First-principles data

formula, symmetry, system, measured, method, theoretical bandgap energy [eV]
SrPdNi4, P-6m2, -, -, r²SCAN, 0.0
A15 trivanadium silicide, -, -1% [110] uniaxial strain, "unstrained V3Si (Pm-3n): band gap 0 eV (a metal, no gap)", r²SCAN, 0.0
Pb3HgSTe3, R3m, -, -, HSE, 0.4
Ir2CoAl4, P4/mmm, at the lattice parameters of Cu2CoAl4, -, GGA-PBEsol, 0.0
zirconium(IV) selenide, Pca2_1, -, "ZrSe2 (P-3m1): band gap 1.12 eV (single crystal, optical absorption)", GLLB-SC, 1.2
C4H8N2S3, P2_1, under an applied pressure of 3 GPa, -, GW (G0W0 from r²SCAN), 3.1
NiCu6, R-3, -, -, GGA-PBEsol, 0.0
GaPd6Te, P4/mmm, -, -, r²SCAN+SOC, 0.0
U2NiZnSn2, P-6m2, biaxially strained by +3% in the (0001) plane, -, HSE, 0.0
Sc2Ge2Se7, C2/m, -, -, LAK, 0.2
CsKNaAs, P-3m1, at the lattice parameters of CsKNaP, -, r²SCAN0, 1.8
IrCo2PdGa4, C2/m, "ordered, space group C2/m", -, PBEsol+DMFT, 0.0
Ba3W2O9, R-3m, at 1.5 GPa, -, r²SCAN, 3.1
ordered Hf0.75Ti0.25O2, Pmmm, -, -, HSE, 3.1
gold monoselenide, I4/m, -, "AuSe (α, C2/m): band gap 0.6 eV (bulk)", N12, 0.0
bismuth(III) bromide, P2_1/c, -, -, r²SCAN+D3(BJ), 3.1
BaCe4Y4, I4/mmm, -, -, r²SCAN, 0.0
TiRhAuSn, F-43m, -, -, HSE, 0.0
CdGa4Sb4S, R3m, "+2.4% uniaxial strain along [11-20], other dimensions held", -, HSE, 0.6
Ru2AgCu5, P3m1, "+3% [0001] uniaxial strain, lateral dimensions fixed", -, vdW-DF-cx, 0.0
Li2PtBr6, Fm-3m, -, -, HSE, 2.0
Mg2SnSiN4, I-42m, -, -, DD-r²SCANH, 3.3
ScAgSe2, P3m1, -, -, DD-RSH-CAM+SOC, 2.2
Y2Ni2Zn, Immm, +2.25% shear deformation between [100] and [010], -, r²SCAN+rVV10, 0.0
Pd6In, R-3, -, -, r²SCAN, 0.0
cubic Pt3Al, -, biaxially strained by -1% in the (111) plane, -, HSEsol, 0.0
C8H2F4Se4, C2/m, under an applied pressure of 4.5 GPa, -, HSE06+D3, 2.2
rutile tin(IV) oxide, P4_2/mnm, +1.5% shear deformation between [110] and [001], SnO2 (P42/mnm): band gap 3.7 eV (n-type), DD-r²SCANH, 3.9
CaBi2HfO6, R3, -, -, r²SCANh, 4.2
WC-type molybdenum monocarbide, -, +5.4% shear deformation between [0001] and [11-20], "unstrained MoC (phase not stated): band gap 0 eV (a metal, no gap)", HISS, 0.0
Al4InP2Sb3, Imm2, -, -, r²SCAN, 1.1
La8Pt2Se2TeS3, C2/m, biaxially strained by -0.75% in the (100) plane, -, GGA-PBEsol, 0.0